{"compound": "Mg2Ni3Si Laves phase", "method": "r2SCAN meta-GGA", "phonon-limited resistivity at 300 K along the most conductive direction (r2SCAN) [μΩ-cm]": 6.93, "maximum-to-minimum directional resistivity ratio from the r²SCAN functional": 3.49, "phonon contribution to the resistivity at 77 K (Ziman formula, r2SCAN meta-GGA) [μΩ-cm]": 1.40, "phonon-limited (1/ρ)(dρ/dT) at T = 300 K [% per K]": 0.39, "τ_Drude (300 K, r2SCAN) [fs]": 25.8, "r2SCAN plasma frequency [eV]": 3.79}
{"compound": "Ni3Sn", "space_group": "P63/mmc", "method": "DFT (PBEsol)", "average volume per atom [Å^3/atom]": 12, "observed": "volume = 12.89 Å³/atom (diffraction)"}
{"compound": "Cs2PbF6", "space_group": "Fm-3m", "method": "r2SCAN meta-GGA", "average volume per atom [Å^3/atom]": 22}
{"compound": "HfPdAs", "space_group": "P-62m", "method": "anisotropic Eliashberg theory in r2SCAN", "Tc within anisotropic Migdal-Eliashberg theory at the r2SCAN level [K]": 4.9}